compound, symmetry, theory, remark, energy of formation [eV per atom], expt.
ordered RbTa0.25Nb0.75N2, #81, DFT (r2SCAN), -, -1.07, -
TiAu3, Pm-3m, hybrid DFT (HSE06), -, -0.14, -
Ca3V2O7, I4/mmm, DFT-PBEsol, doubtful, -2.89, -
Sc6CrIr5, #71, DFT (r2SCAN), -, -0.98, -
Hf2VWC4, #12, LAK, doubtful: it includes the strain energy of another functional's geometry, -0.61, -
K2CuAgHf2S6, #38, GAM, doubtful: it includes the strain energy of another functional's geometry, -0.87, -
Ag4InSn2Sb, #139, GAM, -, 0.34, -
Ti5Rh, C2/m, MACE-MPA-0 (machine-learned potential), -, -0.29, -
C12H4I4Se2S4, #2, HSE06+D3(BJ), -, 0.24, -
Mg2Zn2S3Te, R3m, PET-OMat-S (machine-learned potential), -, -0.90, -
Ni3Pd3Ga2, #47, MACE-MPA-0 (machine-learned potential), -, -0.35, -
Zr3Pd, Pm-3n, DFT-PBEsol, -, -0.33, -
ordered Ge0.5Si2Sn0.5C2, #82, DFT-PBEsol, -, 0.16, -
Ge4RuCo4Ni, P4/mmm, DFT (LDA), doubtful: it includes the strain energy of another functional's geometry, -0.09, -
ZrMoSe2Te2, #164, hybrid DFT (HSE06), doubtful: it includes the strain energy of another functional's geometry, -0.70, -
SrCdCu4O6, Pmm2, DFT (r2SCAN), -, -1.20, -
La2RhPdB2N2, P-4m2, DFT (r2SCAN), -, -1.19, -
Cd3Hg4S3Se4, R3m, DFT-PBEsol, -, -0.25, -
HfNi7, P-6m2, DFT (LDA), doubtful: it includes the strain energy of another functional's geometry, -0.20, -
Ta4VMn5, #123, hybrid DFT (HSE06), -, 0.40, -
ordered Hg0.25Zn0.75S0.75Te0.25, #160, DFT (r2SCAN), -, -0.63, -
HfNbRuNi, #99, DFT-PBEsol, -, -0.35, -
AgCo4MnSe8, #216, PET-OMat-S (machine-learned potential), -, -0.30, -
CaSi2O5, #63, DFT (r2SCAN), doubtful: it includes the strain energy of another functional's geometry, -2.95, CaSi2O5 (P-1): formation enthalpy = -2483 kJ/mol (by high-temperature oxide melt calorimetry)
zircon-type ScVO4, I41/amd, AM05, doubtful: it includes the strain energy of another functional's geometry, -2.88, -
Cs2Na2HfSe4, C222, PET-OMat-S (machine-learned potential), -, -1.28, -
WMo2Ge2Si4, C2/m, PET-MAD-S 1.6 (machine-learned potential), -, -0.26, -
Be4ZnSe5, I-4m2, PET-OMat-S+D3(BJ) (machine-learned potential), -, -0.74, -
Na2AgCl, #63, DFT (LDA), doubtful: it relaxed to a cell whose proportions differ from the given one's by over 8%, -0.91, -
In2AlSb3, #63, DFT (r2SCAN), doubtful: it relaxed to a cell whose proportions differ from the given one's by over 8%, -0.01, -
WMoNi2, P4/mmm, DFT-PBEsol, -, 0.03, -
HfPd4In3, R-3m, DFT (r2SCAN), -, -0.63, -